Benchmark for UCr4C4 (I4/m)

Lattice constant a. Calculations give 7.864 Å with PBEsol. In the lab it is 7.936 Å (X-ray diffraction).

Lattice constant c. Calculations give 2.971 Å with PBEsol. In the lab it is 3.075 Å (X-ray diffraction).